DFT results

According to PBEsol, BaEuNi₄P₄ (space group C2/m) (under biaxial strain of +2.4% in the (100) plane) has a longest P bond length in the first coordination shell of 2.323 Å and an out-of-plane strain ε⊥ for the (100) orientation of -4.197 %. According to r2SCAN, PtBiSb (space group R3) (-1.5% biaxial strain in the (0001) plane, other dimensions held) has an average distance from each atom to its closest neighbor of 2.694 Å, a shortest Sb nearest-neighbour distance of 2.645 Å and a longest Sb bond length in the first coordination shell of 2.901 Å. According to rev-vdW-DF2, WMoS₂Te₂ (space group P-6m2) (under biaxial strain of +1.6% in the (10-10) plane) has a lattice parameter c of 13.46 Å, a crystallographic density Dx of 7.519 g cm⁻³, an average distance from each atom to its closest neighbor of 2.581 Å, a shortest Mo nearest-neighbour distance of 2.451 Å, a longest Mo bond length in the first coordination shell of 2.468 Å and an out-of-plane strain ε⊥ for the (10-10) orientation of -0.540 %. At the MACE-MPA-0 (machine-learned potential) level, Sn₂Ge₅C (space group P3m1) shows a mean atomic volume of 23.3 Å³ per atom. According to PBE, NiCuAl (space group F-43m) has an electronic density of states near the Fermi level (within about 0.2 eV) of 0.503 states/eV per atom, a Fermi-surface average of vF of 6.932 10⁵ m/s, an isotropic shear modulus μ (Hill approximation) of 11.89 GPa, a Young's modulus E in the Hill approximation of 34.45 GPa, a C11 of 131.7 GPa and a C12 of 103.3 GPa. According to SevenNet-l3i5 (machine-learned potential), Ag₂ZnPbS₄ (space group I-42m) (under biaxial strain of +1.2% in the (100) plane) has a mean atomic volume of 24.3 Å³ per atom. Measurements on Ti (P63/mmc) find a volume of 17.66 Å³/atom (diffraction). According to PBE, hexagonal close-packed Ti has a mean atomic volume of 17.4 Å³ per atom. According to MACE-MPA-0+D3(BJ) (machine-learned potential), Sr₃HfTi₂O₉ (space group P4/mmm) (under biaxial strain of -1.6% in the (110) plane) has a mean atomic volume of 12.4 Å³ per atom. At the PBEsol level, Ti₂WNiSi₄ (space group Pm) (under biaxial strain of +2.4% in the (001) plane) shows a lattice parameter a of 4.957 Å, a unit-cell parameter b of 3.786 Å, a lattice parameter c of 6.017 Å, a crystallographic density Dx of 6.728 g cm⁻³, an average distance from each atom to its closest neighbor of 2.407 Å and a shortest W nearest-neighbour distance of 2.571 Å. At the HSEsol level, MgCoTi2O6 (space group R3) (+3.6% uniaxial strain along [1-100]) shows a maximum site-projected spin moment of 2.705 μB. Experiment gives unstrained TaCo2 (Fd-3m) a volume of 12.59 Å³/atom (diffraction). According to EAM (force field), TaCo2 (space group Fd-3m) (+1% biaxial strain in the (111) plane) has a mean atomic volume of 13.2 Å³ per atom. According to PBEsol, a two-dimensional (2D) nanosheet of SnO₂ (uniaxially strained in-plane by +2%, normal to a shortest lattice vector) has an E_strain of 4.290 meV atom⁻¹ and a σ2D (uniaxial, tensile positive) of 2.401 N/m.